Simulation summary

| Crystal | Space group | Case | Theory | Remark | Result | measured |
|---|---|---|---|---|---|---|
| BN | #216 | +1% (111) biaxial strain | hybrid DFT (HSE06) | - | theoretical smallest valence-to-conduction band gap at the same k-point 10.41 eV | BN (hexagonal (layered), P63/mmc): smallest direct gap 6.42 eV (film, 300 K, photocurrent excitation spectroscopy) |
| YLu3Al4 | #229 | - | DFT (LDA) | - | formation energy from the elements -0.4 eV per atom | - |
| Mg4IrPdIn2 | #187 | constrained to the Mg4IrNiIn2 lattice | DFT (r2SCAN) | - | near-Fermi-level density of states (DOS, window half-width ≈ 0.2 eV) 0.473 states/eV per atom | - |
| Cd4SnSe5 | I4/mmm | +1% uniaxial strain along [110] | DFT (r2SCAN) | - | theoretical electronic band gap 0.0 eV | - |
| SeOF2 | #11 | under 2 GPa | HSE06+D3 | without LO-TO splitting | ω_max(Γ) 1050 cm⁻¹ | - |
| TiBiSe2 | #187 | - | AM05+SOC | - | largest atomic spin magnetic moment 0.416 μB; maximum absolute site-resolved orbital moment m_orb 0.031 μB | - |
| CsLi2Sb | R-3m | - | r2SCAN+D3(BJ) | doubtful: it includes the strain energy of another functional's geometry | formation energy from the elements -0.7 eV per atom | - |
| WCo2Cu | #139 | - | PBEsol+SOC | - | near-Fermi-level density of states (DOS, window half-width ≈ 0.2 eV) 0.568 states/eV per atom | - |
| Hf2ZrNbN4 | #156 | - | DFT (PBEsol) | - | lowest ω_opt(Γ) (< 0 if imaginary) 100.8 cm⁻¹; basal-plane resistivity due to electron-phonon scattering at 300 K 97.94 μΩ cm; phonon-limited electrical resistivity ρ_c at 300 K 15.51 μΩ cm; λ_e-ph 0.530; 300 K electron mean free path 4.619 nm | - |
| Na2SnGeCl6 | #146 | - | DFT (PBEsol) | - | longitudinal sound velocity v_l (polycrystalline) 2.388 km s⁻¹; transverse wave speed c_T in a polycrystalline solid 1.277 km s⁻¹; θ_D from the mean sound velocity 140.4 K | - |
| Ba2GaBiO6 | #225 | - | DFT (r2SCAN) | - | average volume per atom 14 Å^3/atom | - |
| BaGaAlSe4 | P4/nbm | -1.5% biaxial strain in the (001) plane | rVV10 | - | strain-induced change in total energy 2.587 meV per atom; ⟨σ_∥⟩ (tension positive) -0.965 GPa | - |
| MoN2 | #187 | - | PBEsol+DMFT | - | largest long-lived d-shell local moment in the paramagnetic state 0.049 μB; maximum equal-time d-shell moment 1.663 μB | - |
| MgSb2 | #98 | - | DFT (r2SCAN) | doubtful | hole effective mass (harmonic mean over directions) 0.234 m₀ | - |
| CsCaScF6 | #174 | - | DD-r2SCANH | - | theoretical smallest valence-to-conduction band gap at the same k-point 11.18 eV | - |
| Hf2TiSiC4 | #156 | under 8 GPa | PBEsol+DMFT | - | largest long-lived d-shell local moment in the paramagnetic state 0.000 μB; maximum equal-time d-shell moment 1.468 μB | - |